First-principles data

LDA gives the (001) cubic EuTe surface (space group Fm-3m, cubic) (15.9 Å thick film) a computed band gap of 0.00 eV. In the lab, bulk EuTe (NaCl type, Fm-3m) shows a band gap of 2.0 eV (4f to 5d(t2g) conduction band).

PBE0@PBE predicts that cubic Ca3MgF8 (space group Pm-3m, cubic) has a computed band gap of 9.37 eV.

rev-vdW-DF2 gives the (001) alpha-Cr surface (7.0 Å thick film) (remark: doubtful) a computed band gap of 0.00 eV. Experimentally, bulk Cr (bcc, Im-3m) has a band gap of 0 eV (a metal, no gap).

RPBE gives the (11-20) trigonal CdHgSTe surface (space group P3m1, trigonal) (6.5 Å thick film) a computed band gap of 1.71 eV.

HSE06@PBE predicts that the (11-20) surface of CdZnSe2 (space group R3m) (4.1 Å film) has a computed band gap of 3.01 eV. When bulk CdZnSe2 (alloy, F-43m) is measured, the band gap is 2.1 eV (experimental value quoted from Adachi's 2009 compilation).

PBE0@PBE gives a (110) film of AlAs (about 10 Å thick, with Sb for the outermost As) a computed band gap of 1.47 eV.

HSE06@PBE predicts that the (110) orthorhombic GeSiO4 surface (space group C2221, orthorhombic) (15.2 Å thick film) has a computed band gap of 6.00 eV.

GLLB-SC predicts that wurtzite ZnSe has a computed band gap of 2.43 eV. Experiment gives ZnSe (P63mc) a band gap of 2.8 eV (wurtzite, 0 K, direct).